Task: estimate the r²SCAN+SOC result for NbSe5TeTi2 (space group No. 8) (remark: doubtful: it includes the strain energy of another functional's geometry).
Answer: ΔHf -1.09 eV per atom

Task: estimate the optPBE-vdW result for Ag5AlLa6(100) (space group No. 65) (t_film = 7.9 Å) (remark: doubtful: it includes the strain energy of another functional's geometry).
Answer: surface formation energy 0.87 J m⁻²

Task: estimate the PBEsol result for a neutral Ge-on-Pt antisite (site 2 of 2) in Ba2Pt6SnGe (space group C2/m) (30-atom cell).
Answer: DOS near EF (about ±0.4 eV) 0.407 states/eV per atom

Q: What does r2SCAN give for the (100) surface of TaWAu (space group P4/nmm) (6.6 Å film)?
A: The surface formation energy is 2.63 J m⁻².

Q: What does HSE06 give for Ag2CuIn4(100) (space group No. 12) (t_film = 11.9 Å)?
A: The calculated E_gap is 0.00 eV.

Task: estimate the r2SCAN result for GePt4Y(001) (space group No. 51) (t_film = 20.5 Å).
Answer: calculated E_gap 0.00 eV

Q: What does PBEsol give for a neutral missing magnesium atom (v_Mg) in BiMgRb (space group No. 129) (simulation box of 24 atoms)?
A: The calculated largest eigenvalue gap in the neighborhood of the Fermi level is 0.291 eV and the calculated HOMO-LUMO energy gap ΔEHL is 0.000 eV.

Task: estimate the HSE06+D3(BJ) result for a freestanding sheet of Mo2S5Se5W3 (space group No. 8) (1-layer slab) (remark: doubtful).
Answer: ionization potential (IP) 5.78 eV

Task: estimate the r2SCAN result for a neutral Li-on-Ge antisite in Li2CoGeS4 (space group Pc) (32-atom cell).
Answer: total spin moment per cell 15 μB and maximum site-projected spin moment 2.574 μB

Q: What does HSE06 give for Nb substituting for Ag in hcp Ag (space group P63/mmc) (1 in 36) (remark: doubtful)?
A: The DOS near EF (about ±0.4 eV) is 0.320 states/eV per atom.

Task: estimate the HSE06 result for GaLaPd2(10-10) (space group No. 194) (t_film = 3.8 Å).
Answer: calculated E_gap 0.00 eV

Task: estimate the PBEsol+DMFT result for FeHf4(100) (space group No. 87) (t_film = 11.5 Å).
Answer: highest long-lived on-site d-electron moment in the paramagnetic (PM) phase 0.383 μB, largest equal-time local magnetic moment of any d shell 1.733 μB and quasiparticle mass enhancement factor m*/mb 1.122

Task: estimate the r2SCAN result for a (100) surface slab of NiRu3Y4 (around 7 Å thick, {110} surface in the parent cubic setting, substitutional Co on the outermost Ni sites).
Answer: spin polarisation of the electronic states near the Fermi level -14.28 % and maximum site-projected spin moment 1.686 μB

Q: What does PBEsol give for AlAs3In2(10-10) (space group No. 186) (t_film = 10.9 Å)?
A: The ionization potential (IP) is 4.93 eV.

Q: What does MEAM (force field) give for Pd7Ti3(100) (space group No. 12) (t_film = 6.9 Å)?
A: The surface formation energy is 2.56 J m⁻².

Task: estimate the r²SCAN+D3(BJ) result for Hg2MgTe3(010) (space group No. 9) (t_film = 13.7 Å).
Answer: electron affinity (EA) 4.13 eV

Task: estimate the PBEsol result for an indium-for-titanium substitution (In_Ti) (site 1 of 6) in O9Ti5 (space group No. 2) (1/10 substitution).
Answer: DOS near EF (about ±0.4 eV) 0.479 states/eV per atom, spin polarisation of the electronic states near the Fermi level 33.24 %, total spin moment per cell 2.75 μB and maximum site-projected spin moment 0.327 μB

Task: estimate the PBEsol result for PbSn2SSe2 (space group I4/mmm).
Answer: length of lattice vector a 4.189 Å, lattice parameter c 17.79 Å, density ρ 6.752 g cm⁻³, average distance from each atom to its closest neighbor 2.927 Å and smallest interatomic separation 2.891 Å

Task: estimate the evGW0@r²SCAN result for a lead-for-molybdenum substitution (Pb_Mo) in wolframite-type MgMoO4 (1/4 substitution).
Answer: calculated largest eigenvalue gap in the neighborhood of the Fermi level 1.976 eV and calculated HOMO-LUMO energy gap ΔEHL 1.807 eV
Measurements on undoped MgMoO4 (C2/m) find a band gap of 4.97 eV (single crystal, optical absorption edge).

Q: What does r²SCAN+SOC give for C2InSiTi4(11-20) (space group No. 187) (t_film = 6.1 Å)?
A: The DOS near EF (about ±0.2 eV) is 0.620 states/eV per atom.

Q: What does AM05 give for AgCu2Sn3 (space group No. 167) (remark: doubtful: it includes the strain energy of another functional's geometry)?
A: The ΔHf is 0.00 eV per atom.

Task: estimate the HSE06+D3(BJ) result for a neutral missing selenium atom (v_Se) (site 2 of 8) in Se8SnTaTi2 (space group No. 156) (simulation box of 36 atoms).
Answer: DOS near EF (about ±0.4 eV) 0.260 states/eV per atom

Q: What does r2SCAN give for the (010) surface of Ca2Zn3In (space group Cm) (6.8 Å film)?
A: The surface formation energy is 0.95 J m⁻².

Task: estimate the PBEsol result for a (100) film of Pd4AgSn (about 8 Å thick (on the ordered crystal's own axes), with Ni for the outermost Pd).
Answer: DOS near EF (about ±0.2 eV) 1.057 states/eV per atom, spin polarisation of the electronic states near the Fermi level -13.65 % and maximum site-projected spin moment 0.126 μB

Q: What does rSCAN give for a neutral Sr vacancy in RaSrBr4 (space group R-3m) (24-atom cell, from the pure elements) (remark: doubtful: it includes the strain energy of another functional's geometry)?
A: The defect formation enthalpy ΔHf is 9.43 eV.

Task: estimate the r²SCAN-L result for a sulfur-for-nitrogen substitution (S_N) in CN2O2Yb2 (space group No. 164) (1/8 substitution) (remark: doubtful: it includes the strain energy of another functional's geometry).
Answer: energy of substitution 4.25 eV

Task: estimate the r²SCAN+D3(BJ) result for a sheet of TiBr2 (space group C2/m) (1 layer).
Answer: cleavage energy 0.29 J m⁻²

Q: What does r2SCAN give for CdHg4SeTe4(100) (space group No. 44) (t_film = 9.1 Å)?
A: The average distance from each atom to its closest neighbor is 2.734 Å, the slab thickness between the outermost nuclei is 7.724 Å and the smallest interatomic separation is 2.617 Å.

Task: estimate the r²SCAN+rVV10 result for a neutral N interstitial in VNCl4 (space group P-1) (36-atom cell).
Answer: calculated largest eigenvalue gap in the neighborhood of the Fermi level 0.635 eV and calculated HOMO-LUMO energy gap ΔEHL 0.635 eV

Q: What does r2SCAN give for a tin-for-aluminum substitution (Sn_Al) in AlCuGa4 (space group No. 140) (1/4 substitution)?
A: The length of lattice vector a is 6.328 Å, the lattice parameter c is 10.18 Å, the average bond length at the dopant site (10 nearest neighbors) is 2.854 Å and the change in average atomic volume is 3.495 %.

Task: estimate the PBEsol result for a neutral missing oxygen atom (v_O) in BaMnO6Pt (space group No. 149) (simulation box of 27 atoms).
Answer: total spin moment per cell 5 μB and maximum site-projected spin moment 1.837 μB

Q: What does r2SCAN give for the (10-10) surface of Y3AsS2 (space group P-3m1) (3.4 Å film)?
A: The calculated E_gap is 0.00 eV.